Computed values

| crystal | symmetry | system | theory | remark | result | experiment |
|---|---|---|---|---|---|---|
| rock-salt HfN | Fm-3m | - | SevenNet-l3i5 (machine-learned potential) | without LO-TO splitting | ω_max(Γ) 439 cm^-1 | - |
| InAl2P2Sb | P3m1 | - | PET-MAD-S 1.6 (machine-learned potential) | - | bulk modulus B0 64 GPa | - |
| In3Al2P5 | R3m | +1.6% [0001] uniaxial strain | GFN1-xTB (tight binding) | - | volume 25 A^3/atom | - |
| BaSrNb2O6 | Fm-3m | - | DFT (PBEsol) | - | bulk modulus B0 189 GPa | - |
| hexagonal niobium disilicide | - | +1.5% [1-100] uniaxial strain | PET-OMat-S (machine-learned potential) | - | volume 15 A^3/atom | unstrained NbSi2 (P6222): volume 14.60 Å³/atom (diffraction) |
| In5P2As2Sb | I-4m2 | - | MACE-MPA-0 (machine-learned potential) | - | formation energy per atom -0.2 eV/atom | - |
| cobalt antimony sulfide | P213 | -0.5% [001] uniaxial strain | DFT (PBE) | doubtful | directionally averaged hole effective mass (harmonic mean) 0.509 m₀ | - |
| K2GeAs2 | Ibam | - | DFT (PBE) | - | a 7.093 Å; cell length b 13.51 Å; cell length c 6.665 Å; ρ_calc 3.128 g/cc; mean nearest-neighbour distance 2.868 Å | a = 7.028, b = 13.292, c = 6.548 Å (diffraction, on the paper's own axes) |
| GaAlBN3 | Amm2 | - | rVV10 | - | formation energy per atom -0.6 eV/atom | - |
| hexagonal close-packed nickel | - | treated as non-magnetic | DFT (PBEsol) | - | volume 10 A^3/atom | Ni (Fm-3m): volume 10.94 Å³/atom (diffraction) |
| MnCdB4H16 | Cmm2 | - | DFT (PBEsol) | - | calculated band-gap energy 2.0 eV | - |
| aluminum telluride | R3 | - | DFT (PBEsol) | - | calculated band-gap energy 0.7 eV | Al2Te3 (hexagonal, P63mc): band gap 2.3 eV |
| Pb2SSe | P4/mmm | external pressure of 1 GPa | DFT-LDA | - | volume 25 A^3/atom | - |
| PbSiGe2 | P-4m2 | - | DFT (PBE) | doubtful | electronic DOS in a window of about ±0.2 eV centered on the Fermi energy 0.092 states/eV per atom | - |
| CuSn3O4 | P4mm | +1.6% biaxial strain parallel to (001) | r²SCAN+D3(BJ) | - | electronic DOS in a window of about ±0.2 eV centered on the Fermi energy 0.207 states/eV per atom; strain energy 5.398 meV/atom; average in-plane stress (tensile positive) 3.348 GPa | - |
| full-Heusler VMn2Al | - | - | BLYP | doubtful | electronic DOS in a window of about ±0.2 eV centered on the Fermi energy 0.764 states/eV per atom; average Fermi velocity 2.069 10⁵ m/s; degree of spin polarisation around EF -95.32 %; largest on-site spin moment 1.420 Bohr magnetons | ordered moment 1.5 μB (for Mn, give or take 0.3, by neutron diffraction) |